CuNi2Pt (P-6m2)
functional: PET-OMat-S (machine-learned potential)
average volume per atom: 12.6 Å^3/atom

cotunnite (lead chloride) (Pnma), under biaxial strain of +0.75% in the (010) plane
functional: r2SCAN
average volume per atom: 26.8 Å^3/atom
measured: unstrained PbCl2 (Pnma): volume 25.91 Å³/atom (diffraction)

SnSiO4 (Cmmm), +1.5% (010) biaxial strain, out-of-plane dimension fixed
functional: rigid-ion Morse (force field)
strain energy: 9.789 meV atom⁻¹
average in-plane stress (σ_xx + σ_yy)/2 (tensile > 0): 9.989 GPa

Al2GaInO6 (R3), -1.5% [11-20] uniaxial strain
functional: PBE
⟨ε_⊥⟩: 0.449 %